Computed values

formula, space group, system, expt., functional, remark, result
MoNbN2, P-6m2, +2.25% shear strain between [0001] and [11-20], -, PET-MAD-S 1.6 (machine-learned potential), -, E_strain 2.382 meV/atom; shear stress τ 3.311 GPa
tetragonal Sr6N2PSb, No. 123, -, -, DFT (PBEsol), -, bulk modulus K 52 GPa
rhombohedral Co3PdSi4, No. 146, -, -, DFT (PBE), doubtful: it includes the strain energy of another functional's geometry, enthalpy of formation -0.46 eV per atom
face-centered cubic metallic rhodium, -, -, "C44 184.1 GPa (single crystal, 300 K), Poisson's ratio 0.26 (fcc, 293 K), longitudinal speed of sound 6 km/s (polycrystal), transverse speed of sound 3470 m/s, Debye temperature 480 K (fcc)", r2SCAN meta-GGA, -, elastic constant C44 197.2 GPa; Voigt-Reuss-Hill Poisson ratio ν_VRH 0.257; aggregate compressional wave velocity V_P 6.355 km s⁻¹; shear sound speed (polycrystalline) 3.637 km s⁻¹; Debye temperature derived from elastic moduli 502.0 K